Simulation summary

MACE-MPA-0+D3(BJ) (machine-learned potential) gives GeC (space group P6_3/mmc, no. 194) (P = 0.5 GPa) (remark: without LO-TO splitting) a highest-frequency Γ mode without LO–TO splitting of 744 cm⁻¹.
PBE gives CoNiO2 (space group P2/m, no. 10) an average volume per atom of 9 A^3/atom.
HSE06 predicts that TiSnO4 (space group Cmmm) has a calculated lowest direct bandgap of 3.514 eV.
r2SCAN gives Hf2MoN3 (space group P-3m1, no. 164) (with the lattice vectors of Ti2MoN3) an electronic density of states near the Fermi level (within about 0.2 eV) of 0.345 states/eV per atom.
PBEsol gives Hf5Nb3C8 (space group P4/mmm, no. 123) an electronic density of states near the Fermi level (within about 0.4 eV) of 0.247 states/eV per atom.
LDA gives In3N2Sb (space group I-4m2) a ΔE_f of 0.1 eV/atom.
rev-vdW-DF2 gives SnPtSe4 (space group P2/c, no. 13) (-0.8% uniaxial strain parallel to [010]) a ΔE vs. the undeformed cell of 0.407 meV/atom and a uniaxial normal stress (compression negative) of -0.765 GPa.
PBEsol gives CoNiGeSi (space group Pmm2) a ΔE_f of -0.4 eV/atom.
PBE gives ZrTiI8 (space group P2, no. 3) (remark: doubtful) a CBM effective mass of 2.63 m_e.
r2SCAN gives WGeSi (space group Amm2) (+2% uniaxial strain along [010]) an a of 9.235 Å, a cell length b of 4.717 Å, a c of 7.959 Å, a volumetric mass density of 10.90 g/cc, an average distance from each atom to its closest neighbor of 2.609 Å and a shortest Ge–neighbor distance in the first coordination shell of 2.592 Å.
PET-OMat-S (machine-learned potential) gives PbSi5 (space group P-1, no. 2) a ΔE_f of 0.2 eV/atom.
PBEsol+D3(BJ) predicts that AgInOSe (space group Pmm2, no. 25) (P = 2 GPa) has an electronic density of states near the Fermi level (within about 0.2 eV) of 0.327 states/eV per atom.
HSE06@PBE predicts that KLiSnN2 (space group P-4m2, no. 115) (+1% biaxial strain parallel to (100), zero out-of-plane strain) has a calculated lowest direct bandgap of 1.609 eV.
PET-OMat-S (machine-learned potential) predicts that Na3BiO4 (space group Cmmm, no. 65) (biaxially strained by -1.6% in the (001) plane) has a ΔE vs. the undeformed cell of 2.732 meV/atom and an average in-plane stress (σ_xx + σ_yy)/2 (tensile > 0) of -2.056 GPa.
revPBE predicts that MnCoS (space group P-43m, no. 215) has a calculated E_gap of 0.0 eV.
PBE gives InAlO3 (space group I4/mcm, no. 140) (remark: doubtful) a hole effective mass m_h* harmonically averaged over directions of 2.377 m_e.
HSE06 predicts that CuCrHfSe4 (space group P2/m, no. 10) (+2% uniaxial strain parallel to [001]) has a magnetic moment of 0.4 μB per atom.
PET-MAD-S 1.6 (machine-learned potential) gives Li5TaO5 (space group C2/m) (-0.8% uniaxial strain along [100]) a ΔE vs. the undeformed cell of 0.307 meV/atom and a uniaxial normal stress (compression negative) of -1.271 GPa.
PET-OMat-S (machine-learned potential) predicts that Pd5NiGeSi2 (space group Amm2, no. 38) has an average volume per atom of 14 A^3/atom.
PW91 gives Mn6IrNiN2 (space group Fm-3m, no. 225) an electronic density of states near the Fermi level (within about 0.2 eV) of 0.912 states/eV per atom, a spin polarisation near the Fermi level of 42.02 % and a highest spin magnetic moment among all atomic sites of 2.904 μB.
HSE06@PBE predicts that cubic perovskite LaAlO3 (applied [001]–[110] shear of +2.25%) has a calculated lowest direct bandgap of 5.217 eV. Experiment gives unstrained LaAlO3 (R-3c) a band gap of 5.6 eV (single crystal, optical measurement).
WC gives beta-Zn2V2O7 (space group C2/m) (at 6 GPa) a calculated lowest direct bandgap of 2.091 eV.
PBE predicts that HfNbC2 (space group P-6m2) has a volumetric mass density of 9.907 g/cc, an average distance from each atom to its closest neighbor of 2.305 Å, an a of 3.144 Å, a c of 5.784 Å and a mean distance between the hafnium site and the 6 closest atoms of 2.354 Å.
PBE gives LiCrC2O6 (space group R32, no. 155) (remark: doubtful) a CBM effective mass of 5.21 m_e.
PBE predicts that Hf2ZrNb2N5 (space group R-3m, no. 166) (biaxially strained by -2% in the (0001) plane) has a calculated E_gap of 0.0 eV.
LDA gives Pt3PdSi4 (space group Pm) (+2.25% biaxial strain in the (010) plane) an electronic density of states near the Fermi level (within about 0.2 eV) of 0.251 states/eV per atom and an average in-plane stress (σ_xx + σ_yy)/2 (tensile > 0) of 4.646 GPa.
PBE predicts that Lu4PdGe8 (space group Pmm2, no. 25) (P = 5 GPa) has an average volume per atom of 19 A^3/atom.
PBEsol gives Zr3MoC4 (space group C2/m) (+1.5% uniaxial strain along [001]) an average volume per atom of 12 A^3/atom.
PBEsol gives CaMnIrP2 (space group I-4m2, no. 119) a ΔE_f of -0.9 eV/atom.
PBE+D3(BJ) gives W2Mo2Se3Te5 (space group Pm, no. 6) a shortest Mo–neighbor distance in the first coordination shell of 2.519 Å and a longest Mo bond length in the first coordination shell of 2.834 Å.
PET-OMat-S+D3(BJ) (machine-learned potential) predicts that In2Ga2SSe3 (space group P3m1, no. 156) (biaxially strained by +4.5% in the (0001) plane) has a ΔE vs. the undeformed cell of 28.00 meV/atom and an average in-plane stress (σ_xx + σ_yy)/2 (tensile > 0) of 3.550 GPa.
PBEsol gives WZ InP a modulus of rigidity (Hill average) of 31.94 GPa, a Young's modulus (Voigt–Reuss–Hill average) of 82.61 GPa, a single-crystal elastic constant C11 of 112.7 GPa, a single-crystal elastic constant C12 of 48.82 GPa and a single-crystal elastic constant C13 of 36.42 GPa. As measured, InP (F-43m) has a shear modulus of 34 GPa. As measured, InP (zincblende, F-43m) has a Young's modulus of 93.8 GPa (isotropic polycrystal average).